DFT results

SrSc2NbO6 (R32), at p = 1.5 GPa
functional: PBEsol
cell length a: 5.614 Å
cell parameter along the c axis: 13.58 Å
crystallographic density Dx: 4.924 g/cc
⟨dNN⟩: 1.999 Å
shortest Sc–neighbor distance in the first coordination shell: 1.983 Å
d_max from Sc to its first coordination shell: 2.209 Å

CuIn2 (C2/m)
functional: PBEsol
cell length a: 5.786 Å
cell length b: 3.236 Å
cell parameter along the c axis: 6.363 Å
crystallographic density Dx: 8.173 g/cc
⟨dNN⟩: 2.689 Å
β (conventional cell): 90.44 deg

Re3Ir (I4/mmm), +2% equibiaxial strain in (001)
functional: r2SCAN
cell length a: 3.953 Å
cell parameter along the c axis: 7.612 Å
crystallographic density Dx: 20.97 g/cc
⟨dNN⟩: 2.744 Å
shortest Ir–neighbor distance in the first coordination shell: 2.744 Å
d_max from Ir to its first coordination shell: 2.795 Å

TaRuIrCo (Pmmm)
functional: PBE
cell length a: 3.795 Å
cell length b: 3.818 Å
cell parameter along the c axis: 3.870 Å
crystallographic density Dx: 15.79 g/cc
⟨dNN⟩: 2.692 Å

Cs2Ge2Br3I3 (Pmmm), at p = 0.5 GPa
functional: PBE
cell length a: 5.573 Å
cell length b: 5.822 Å
cell parameter along the c axis: 11.93 Å
crystallographic density Dx: 4.425 g/cc
⟨dNN⟩: 3.088 Å
shortest Br–neighbor distance in the first coordination shell: 2.786 Å

Co2Ni (Cm), uniaxial strain ∥ [001]: +1%
functional: r2SCAN
cell length a: 9.084 Å
cell length b: 2.451 Å
cell parameter along the c axis: 5.945 Å
crystallographic density Dx: 9.176 g/cc
⟨dNN⟩: 2.445 Å
shortest Co–neighbor distance in the first coordination shell: 2.439 Å

Y4AsO4Cl (P2/m), uniaxial strain ∥ [010]: +1%
functional: r2SCAN
cell length a: 6.586 Å
cell length b: 3.878 Å
cell parameter along the c axis: 6.767 Å
crystallographic density Dx: 5.093 g/cc
⟨dNN⟩: 2.381 Å
shortest Y–neighbor distance in the first coordination shell: 2.231 Å

LiCuBr2 (P-4m2), -1.5% biaxial strain in the (001) plane
functional: PBE+D3(BJ)
cell length a: 4.065 Å
cell parameter along the c axis: 5.276 Å
crystallographic density Dx: 4.386 g/cc
⟨dNN⟩: 2.477 Å
shortest Li–neighbor distance in the first coordination shell: 2.477 Å
d_max from Li to its first coordination shell: 2.477 Å

CoNiSi4 (P4/mmm)
functional: PBEsol
cell length a: 3.775 Å
cell parameter along the c axis: 5.324 Å
crystallographic density Dx: 5.033 g/cc
⟨dNN⟩: 2.301 Å
shortest Co–neighbor distance in the first coordination shell: 2.297 Å
d_max from Co to its first coordination shell: 2.297 Å

cubic perovskite barium ruthenium trioxide, uniaxial strain ∥ [111]: +1%
functional: PBEsol
cell length a: 3.977 Å
crystallographic density Dx: 7.561 g/cc
⟨dNN⟩: 2.151 Å
shortest Ba–neighbor distance in the first coordination shell: 2.800 Å
d_max from Ba to its first coordination shell: 2.824 Å
mean ε_trans: -0.278 %
observed: unstrained BaRuO3 (Pm-3m): a = 4.006 Å (powder X-ray diffraction)

HfZrCN (Cm), uniaxial strain ∥ [100]: +0.8%
functional: LDA
cell length a: 10.77 Å
cell length b: 3.214 Å
cell parameter along the c axis: 9.114 Å
crystallographic density Dx: 10.35 g/cc
⟨dNN⟩: 2.264 Å
shortest C–neighbor distance in the first coordination shell: 2.245 Å

wurtzite gallium monophosphide
functional: PBE
cell length a: 3.880 Å
cell parameter along the c axis: 6.393 Å
crystallographic density Dx: 4.012 g/cc
⟨dNN⟩: 2.381 Å
shortest Ga–X distance (X any atom): 2.381 Å
observed: GaP (P63mc): a = 3.842, c = 6.335 Å (nanostructure, synchrotron X-ray diffraction); GaP (zincblende, F-43m): density = 4138 kg/m³ (298 K)